{"compound": "Lu8Y7MoO18(O2)7", "space_group": "Cm", "method": "r2SCAN meta-GGA", "V/N [Å³ per atom]": 12.4}
{"compound": "SrCaTi2O6", "space_group": "Cmcm", "method": "r2SCAN meta-GGA", "V/N [Å³ per atom]": 11.6}
{"compound": "LiW₁₁Mo₄", "space_group": "No. 6", "system": "no spin", "method": "r2SCAN meta-GGA", "V/N [Å³ per atom]": 15.6}
{"compound": "TaRuPd₂", "space_group": "No. 139", "method": "r2SCAN meta-GGA", "V/N [Å³ per atom]": 15.0}
{"compound": "Sc₂Zr₅O₁₃", "space_group": "No. 146", "method": "r2SCAN meta-GGA", "V/N [Å³ per atom]": 11.4}
{"compound": "Ba(SCN)Cl", "space_group": "P21/m", "expt.": "volume 23.32 Å³/atom (diffraction)", "method": "HSE06 hybrid DFT", "V/N [Å³ per atom]": 23.9}
{"compound": "HgZn₂₆O₂₇", "space_group": "No. 216", "method": "HSE06 hybrid DFT", "V/N [Å³ per atom]": 12.1}
{"compound": "Li₇VAs₄", "space_group": "No. 15", "method": "r2SCAN meta-GGA", "V/N [Å³ per atom]": 17.8}
{"compound": "NaCl-type barium sulfide", "expt.": "volume 32.58 Å³/atom (diffraction)", "method": "r2SCAN+rVV10", "V/N [Å³ per atom]": 32.6}
{"compound": "Th₂N₂Te", "space_group": "No. 139", "expt.": "volume 21.81 Å³/atom (diffraction)", "method": "r2SCAN+rVV10", "V/N [Å³ per atom]": 21.9}
{"compound": "ordered CdTe₀.₂₅Se₀.₂₅S₀.₅", "space_group": "No. 82", "method": "r2SCAN+rVV10", "V/N [Å³ per atom]": 28.0}
{"compound": "La₂InH₂", "space_group": "No. 139", "method": "r2SCAN meta-GGA", "V/N [Å³ per atom]": 21.5}
{"compound": "CsLuCdTe₃", "space_group": "No. 63", "expt.": "volume 36.40 Å³/atom (293 K, diffraction)", "method": "r2SCAN+rVV10", "V/N [Å³ per atom]": 36.3}
{"compound": "Ir₃Sn₄", "space_group": "No. 62", "method": "DFT (PBEsol)", "V/N [Å³ per atom]": 19.3}
{"compound": "KSc3Se4", "space_group": "P63/mmc", "method": "r2SCAN+rVV10", "V/N [Å³ per atom]": 22.8}
{"compound": "NaTa₂C₃", "space_group": "No. 164", "method": "r2SCAN meta-GGA", "V/N [Å³ per atom]": 12.5}
{"compound": "NbWMo", "space_group": "No. 42", "method": "r2SCAN meta-GGA", "V/N [Å³ per atom]": 16.4}
{"compound": "monoclinic manganese metagermanate", "expt.": "MnGeO3 (Pbca): volume 12.07 Å³/atom (diffraction)", "method": "r2SCAN+U", "V/N [Å³ per atom]": 11.9}
{"compound": "BaIn₂Ge₂", "space_group": "No. 164", "method": "r2SCAN meta-GGA", "V/N [Å³ per atom]": 28.5}
{"compound": "Eu₂Co₂I", "space_group": "No. 194", "method": "r2SCAN meta-GGA", "V/N [Å³ per atom]": 25.5}
{"compound": "Ni3Sn-type lanthanum trialuminide", "space_group": "No. 194", "method": "r2SCAN meta-GGA", "V/N [Å³ per atom]": 22.4}
{"compound": "RaSr₃Zr₄O₁₂", "space_group": "No. 107", "method": "r2SCAN+rVV10", "V/N [Å³ per atom]": 14.3}
{"compound": "Sc₄Rh₃Cu", "space_group": "No. 229", "method": "r2SCAN meta-GGA", "V/N [Å³ per atom]": 16.6}
{"compound": "Li₂Mn₅F₁₂", "space_group": "No. 14", "method": "r2SCAN+U", "V/N [Å³ per atom]": 12.5}
{"compound": "Nb2CBi2", "space_group": "R-3m", "method": "r2SCAN+D4", "V/N [Å³ per atom]": 21.0}
{"compound": "Cr2Rh4C", "space_group": "P-3m1", "method": "r2SCAN meta-GGA", "V/N [Å³ per atom]": 12.0}
{"compound": "Ta₁₆Ru₄₈Be", "space_group": "No. 156", "system": "no spin", "method": "r2SCAN meta-GGA", "V/N [Å³ per atom]": 14.6}
{"compound": "Ga₂SnO₄", "space_group": "No. 40", "method": "r2SCAN meta-GGA", "V/N [Å³ per atom]": 14.9}
{"compound": "Nd₃NSe₃", "space_group": "No. 62", "method": "r2SCAN+D4", "V/N [Å³ per atom]": 25.4}
{"compound": "Mg₂TaIr₃", "space_group": "No. 65", "method": "r2SCAN meta-GGA", "V/N [Å³ per atom]": 15.2}
{"compound": "Zr₅C₃N₂", "space_group": "No. 166", "method": "DFT (PBEsol)", "V/N [Å³ per atom]": 12.4}
{"compound": "Ni₂₇AlSi₂₆", "space_group": "No. 221", "method": "r2SCAN meta-GGA", "V/N [Å³ per atom]": 11.0}